Calculated properties

The (10-10) face of hexagonal close-packed Ir (14.3 Å film) was studied in PET-OMat-S (machine-learned potential), where its surface energy equals 2.21 J/m2. Within PET-OMAD-S (machine-learned potential), the (11-20) face of CuPt-type GaAs0.5Sb0.5 (6.3 Å film) is found to have a surface energy of 0.54 J/m2. The (1 1 1) face of cubic Ag3Pt in Pm-3m (6.9 Å film) was studied in r2SCAN (remark: doubtful: it includes the strain energy of another functional's geometry), where its surface energy equals 1.05 J/m2. Within LDA, rhombohedral GeSb2SeTe3 in R3m is found to have a formation energy of -0.13 eV/atom. Within MACE-MPA-0+D3(BJ) (machine-learned potential), the (001) surface of rock-salt MgSe in Fm-3m (13.6 Å film) is found to have a surface energy of 0.59 J/m2. Experiment gives Nb3Pb (Pm-3n) a = 5.333 Å (diffraction). Within r2SCAN, A15 Nb3Pb is found to have a lattice constant a of 5.350 Å. The (1 1 0) face of CsCl-type VMn (6.1 Å film) was studied in PBE (remark: doubtful), where its work function equals 4.77 eV. Within GLLB-SC, an atomically thin sheet of orthorhombic ordered TlCl0.5I0.5 in Amm2 (3 layers) is found to have a computed smallest direct gap of 2.712 eV. Experimentally, LaAlO3 (perovskite) has a band gap of 5.6 eV (d-state bandgap). tetragonal LaAlO3 in I4/mcm was studied in optB88-vdW, where its computed widest gap near the Fermi level equals 3.609 eV and its computed gap between filled and empty levels equals 3.609 eV. Within MACE-MPA-0 (machine-learned potential), tetragonal IrPtO4 in P-421m is found to have a formation energy of -0.77 eV/atom. Within r²SCAN+D3(BJ)-ATM, trigonal ordered Al0.5Ga1.5NP in P3m1 (remark: doubtful: the cell and its end members may not have kept one structure) is found to have an energy of mixing from Al2NP and Ga2NP in the P3m1 structure of 31.08 meV/atom. Within PBE, the (0 1 0) face of orthorhombic W3GeSi5 in Fmm2 (6.9 Å film) is found to have a surface energy of 2.29 J/m2. Within HSEsol, V_{Ga}[0] (site 3 of 7) in triclinic ordered In0.125Ga0.875As in P1 (32-atom cell) (remark: doubtful: the moment doesn't fit the electron count, so bands are partly filled on this k-mesh) is found to have a computed widest gap near the Fermi level of 0.653 eV, a computed gap between filled and empty levels of 0.000 eV, a net spin moment of the cell of 0.500 μB and a largest spin moment on one atom of 0.080 μB. trigonal ordered WS1.5Se0.5 in P3m1 was studied in PBE0@PBE, where its computed widest gap near the Fermi level equals 1.992 eV and its computed gap between filled and empty levels equals 1.992 eV. fcc Ag was studied in vdW-DF-cx (remark: doubtful), where its density of states within about 0.4 eV of the Fermi level equals 0.283 states/eV per atom. Sb substituting for Hf in HfTi2VO8 in P2 (1 in 4) was studied in PBEsol, where its net spin moment of the cell equals 5 μB and its largest spin moment on one atom equals 0.850 μB. The (11-20) surface of GaAlPSb in P3m1 (8.2 Å film) was studied in PBEsol, where its ionization energy equals 5.07 eV. Within PBEsol, monoclinic MgIn2Sb in Cm is found to have a lowest optical phonon at the zone centre (negative if imaginary) of 47.58 cm⁻¹. N_{O} (site 2 of 2) in orthorhombic CrAlO2Cl2 in Pmm2 (12.5% N) was studied in vdW-DF-C09, where its net spin moment of the cell equals 11 μB and its largest spin moment on one atom equals 2.744 μB. A (0001)-oriented slab of MgAl2 (about 7 Å thick ({111} on the underlying cubic axes)) was studied in rSCAN (remark: doubtful), where its density of states within about 0.2 eV of the Fermi level equals 0.572 states/eV per atom. Si_{C}[0] (site 1 of 6) in trigonal PbSi5C6 in P3m1 (36-atom cell, from the pure elements) was studied in revPBE (remark: doubtful: it includes the strain energy of another functional's geometry), where its formation energy equals 3.48 eV. Within PET-OMat-S (machine-learned potential), cubic Sc3TiN4 in Pm-3m is found to have a shear modulus (Hill average) of 164.7 GPa, a Young's modulus (Hill average) of 389.3 GPa, a highest zone-centre vibration of the computed cell of 546.6 cm⁻¹, an energy of mixing from ScN and TiN in the Fm-3m structure of 20.11 meV/atom, a Poisson's ratio (Hill average) of 0.182 and a longitudinal speed of sound in a polycrystal of 9.681 km/s. Within PBEsol, tetragonal NbNiAl2 in I-4m2 (remark: doubtful: it includes the strain energy of another functional's geometry) is found to have a formation energy of -0.27 eV/atom. Measurements on ZrN (Fm-3m) find a formation enthalpy of -365.3 kJ/mol (298 K, NIST-JANAF thermochemical tables). Within LDA, B1 ZrN (remark: doubtful: it includes the strain energy of another functional's geometry) is found to have a formation energy of -2.26 eV/atom.